Benchmark for C3H6N4O3 (C2/c)

Volume: calculated: r2SCAN+rVV10 8.09 Å³/atom | measured: 8.67 Å³/atom (diffraction)